Simulation summary

Q: What does DFT-PBEsol give for ordered Sn0.5Ge0.5O2 (space group P321) (external pressure of 2 GPa)?
A: The theoretical energy gap is 2.16 eV.

Task: estimate the DFT-PBE result for ordered Ga0.75Al0.25As (space group P3m1).
Answer: wavenumber of the lowest-lying optical phonon at the Brillouin zone centre (negative if imaginary) 49.46 1/cm

Q: What does PET-OMat-S (machine-learned potential) give for CdPd2Lu2 (space group P4/mbm)?
A: The volume per atom is 21.2 Å^3/atom.

Q: What does PBE+D3(BJ) give for WSSe (space group Cm) (+1.6% equibiaxial strain in (100), other strain components zero)?
A: The average nearest-neighbor distance is 2.460 angstrom, the minimum distance from W to its nearest neighbors is 2.413 angstrom and the maximum distance from W to its first-shell neighbors is 2.551 angstrom.

Task: estimate the PET-OMat-S (machine-learned potential) result for CoFe2Mn (space group P2/m) (-1% (001) biaxial strain).
Answer: E_strain 1.941 meV atom⁻¹ and half-trace of the in-plane stress tensor (compression negative) -2.863 GPa

Q: What does LDA (VWN) give for α-W?
A: The theoretical energy gap is 0.00 eV.
As measured, W (Im-3m) has a band gap of 0 eV (a metal, no gap).

Task: estimate the SevenNet-l3i5 (machine-learned potential) result for Al3NiRu (space group I4mm).
Answer: K0 143 GPa

Task: estimate the MACE-MPA-0+D3(BJ) (machine-learned potential) result for Sc3GaN4 (space group R-3m).
Answer: volume per atom 10.7 Å^3/atom

Q: What does DFT-PBE give for B2 CsBr?
A: The K0 is 12 GPa.
When it is measured, the bulk modulus is 15.9 GPa (CsCl structure, 298 K, adiabatic).

Task: estimate the hybrid DFT (HSE06) result for an atomically thin sheet of ordered In0.5Ga0.5Se (biaxial in-plane strain ε = -0.75%).
Answer: theoretical energy gap 2.41 eV

Q: What does vdW-DF-cx give for ordered Sn0.5Si0.5AlO3 (space group R3)?
A: The electron band mass is 0.70 mₑ.

Task: estimate the PBE+U result for Nb2Fe2O7 (space group Ima2).
Answer: magnetic moment 0.00 μB/atom

Q: What does DFT (r2SCAN) give for ordered InP0.25As0.75 (space group P-43m) (+1.6% strain along the [111] axis, no transverse cell relaxation) (remark: without LO-TO splitting)?
A: The highest-frequency Γ mode without LO–TO splitting is 292 1/cm.

Q: What does DFT (r2SCAN) give for cubic perovskite SnPbO3 (space group Pm-3m) (remark: doubtful)?
A: The hole effective mass (harmonic mean over directions) is 1.424 mₑ.

Q: What does DFT-PBE give for W3HfO8 (space group Immm)?
A: The ΔHf is -2.21 eV per atom.

Q: What does EAM (force field) give for Al2AgNi (space group R3m) (remark: doubtful: it relaxed to a cell whose proportions differ from the given one's by over 8%)?
A: The volume per atom is 15.5 Å^3/atom.

Q: What does DFT (r2SCAN) give for NiSb3 (space group Im-3) (on the lattice of RhSb3) (remark: without LO-TO splitting)?
A: The highest-frequency Γ mode without LO–TO splitting is 199 1/cm.

Q: What does DFT-PBE give for NiFe5 (space group Cmmm) (+1.5% (001) biaxial strain)?
A: The a is 4.103 angstrom, the lattice constant b is 8.775 angstrom, the cell length c is 3.999 angstrom, the crystal density is 7.794 g/cm^3, the average nearest-neighbor distance is 2.475 angstrom and the minimum distance from Ni to its nearest neighbors is 2.481 angstrom.

Task: estimate the AM05 result for InRh2Ge3 (space group Fmm2).
Answer: density of states N(E) averaged over approximately EF ± 0.2 eV 0.431 states/eV per atom

Q: What does PET-OMat-S (machine-learned potential) give for LaMnAsBi (space group I4/mmm)?
A: The wavenumber of the lowest-lying optical phonon at the Brillouin zone centre (negative if imaginary) is 54.35 1/cm.

Q: What does DFT (r2SCAN) give for 2H-CuGaO2 (space group P63/mmc) (+1% biaxial strain in the (0001) plane) (remark: without LO-TO splitting)?
A: The highest-frequency Γ mode without LO–TO splitting is 762 1/cm.
Measurements on unstrained CuGaO2 (rhombohedral delafossite, R-3m) find a highest zone-centre phonon of 729 cm⁻¹ (Raman spectroscopy).

Q: What does DFT (LDA) give for PdK2F4 (space group I4/mmm) (in the K2NiF4 lattice)?
A: The density of states N(E) averaged over approximately EF ± 0.2 eV is 0.272 states/eV per atom.

Task: estimate the PET-OMat-S (machine-learned potential) result for Mo3NbN4 (space group P-6m2) (+2% equibiaxial strain in (10-10), other strain components zero).
Answer: E_strain 20.79 meV atom⁻¹ and half-trace of the in-plane stress tensor (compression negative) 15.29 GPa

Task: estimate the DFT (r2SCAN) result for Y2PF3 (space group Cmmm) (external pressure of 6 GPa).
Answer: volume per atom 22.0 Å^3/atom

Task: estimate the DFT (LDA) result for ordered Hf0.75Zr0.25Se2 (space group P-4m2) (remark: doubtful: the gap is so narrow that the bands may be crossed or inverted).
Answer: theoretical Eg (direct) 0.024 eV

Q: What does DFT-PBE give for SnZn5 (space group R32) (in the Au5Sn lattice)?
A: The density of states N(E) averaged over approximately EF ± 0.2 eV is 0.382 states/eV per atom.

Q: What does PET-OMAD-S (machine-learned potential) give for Ca2NH (space group P-3m1) (strained +3% in shear between [11-20] and [1-100])?
A: The E_strain is 1.828 meV atom⁻¹ and the τ_shear is 1.266 GPa.

Q: What does optB88-vdW give for PdZr (space group Pm-3m) (in the TiPd lattice)?
A: The density of states N(E) averaged over approximately EF ± 0.2 eV is 1.071 states/eV per atom and the mean Fermi speed is 5.496 10⁵ m/s.

Task: estimate the DFT (LDA) result for BeLiAs (space group P4/nmm) (-2% axial strain in the [100] direction).
Answer: hole effective mass (harmonic mean over directions) 0.286 mₑ, E_strain 3.044 meV atom⁻¹ and uniaxial stress (tension positive) -3.482 GPa

Q: What does PBEsol+U give for VLiK2S4 (space group Fddd) (+1% (001) biaxial strain)?
A: The theoretical Eg (direct) is 1.823 eV.

Q: What does DFT-PBE give for gamma′-Fe4C (non-spin-polarized)?
A: The volume per atom is 10.1 Å^3/atom.

Q: What does r²SCAN+D3(BJ) give for AlInMgO4 (space group R3m)?
A: The volume per atom is 11.0 Å^3/atom.